WVSi2C4 (space group #156), fixed NbWSi2C4 cell | r2SCAN (remark: without LO-TO splitting) | highest Γ-point phonon frequency: 743 1/cm
AlGaNP (space group #156), uniaxial strain ε = -1.5% along [11-20] | SOGGA11 (remark: without LO-TO splitting) | highest Γ-point phonon frequency: 707 1/cm
GaYF6 (space group #148), fixed InGaF6 cell | PBEsol (remark: without LO-TO splitting) | highest Γ-point phonon frequency: 607 1/cm
Ca3MgPBiI2 (space group #6) | PBEsol (remark: without LO-TO splitting) | highest Γ-point phonon frequency: 278 1/cm
SrSe4 (space group C2/c) | PBEsol (remark: without LO-TO splitting) | highest Γ-point phonon frequency: 219 1/cm
GeSe (germanium selenide) (space group #156), fixed GeS cell | r²SCAN+rVV10 (remark: doubtful: it relaxed to a cell whose proportions differ from the given one's by over 8%; without LO-TO splitting) | highest Γ-point phonon frequency: 290 1/cm [measured: unstrained GeSe (gamma, hexagonal layered, P63mc): highest zone-centre phonon 269 cm⁻¹ (Raman spectroscopy)]
Ga2ScN3 (space group #36) | PBEsol (remark: without LO-TO splitting) | highest Γ-point phonon frequency: 700 1/cm
Ta3NbCo4Ge4 (space group P-43m), +1% uniaxial strain along [110] | PBEsol (remark: without LO-TO splitting) | highest Γ-point phonon frequency: 317 1/cm
Au5MgSr (space group #119) | PBEsol (remark: without LO-TO splitting) | highest Γ-point phonon frequency: 284 1/cm
Pt2CuAl (space group I4/mmm) | PBEsol (remark: without LO-TO splitting) | highest Γ-point phonon frequency: 291 1/cm
Sc6O (space group #162) | HSE06 (remark: without LO-TO splitting) | highest Γ-point phonon frequency: 340 1/cm
GaNi2Pd (space group #123), +1.6% (110) biaxial strain | r2SCAN (remark: without LO-TO splitting) | highest Γ-point phonon frequency: 251 1/cm
Z-phase CrTaN, +1% (100) biaxial strain | HSE06 (remark: without LO-TO splitting) | highest Γ-point phonon frequency: 603 1/cm
In4PN2Sb (space group #6) | PBEsol (remark: without LO-TO splitting) | highest Γ-point phonon frequency: 489 1/cm
CuPdLaCa (space group #216) | PET-OMAD-S (machine-learned potential) (remark: without LO-TO splitting) | highest Γ-point phonon frequency: 176 1/cm
SrCO3 (strontium carbonate) (space group #160), uniaxial strain ε = -1% along [1-100] | MACE-MPA-0 (machine-learned potential) (remark: without LO-TO splitting) | highest Γ-point phonon frequency: 1393 1/cm [measured: unstrained SrCO3 (Pnma): highest zone-centre phonon 1546 cm⁻¹ (298 K, Raman spectroscopy)]
TiScMg (space group #156) | PET-MAD-S 1.6 (machine-learned potential) (remark: without LO-TO splitting) | highest Γ-point phonon frequency: 240 1/cm
NiCoO3 (space group #148) | PBEsol (remark: without LO-TO splitting) | highest Γ-point phonon frequency: 628 1/cm
Sn2Mo2LaC (space group #123) | PBEsol (remark: without LO-TO splitting) | highest Γ-point phonon frequency: 440 1/cm
Ga3RuCaLi (space group #160), -1.5% (0001) biaxial strain | HSE06 (remark: without LO-TO splitting) | highest Γ-point phonon frequency: 351 1/cm
Sn2PtBaSi (space group #107) | HSE06 (remark: without LO-TO splitting) | highest Γ-point phonon frequency: 323 1/cm
rhombohedral boron nitride | r²SCAN+rVV10 (remark: without LO-TO splitting) | highest Γ-point phonon frequency: 1364 1/cm [measured: highest zone-centre phonon 1366 cm⁻¹ (rhombohedral, ABC stacking, powder, Raman spectroscopy)]
Mg3AsCl3 (space group #221) | PBEsol (remark: without LO-TO splitting) | highest Γ-point phonon frequency: 301 1/cm
ordered Sn0.4375Ge0.5625 (space group #156) | PBEsol (remark: without LO-TO splitting) | highest Γ-point phonon frequency: 251 1/cm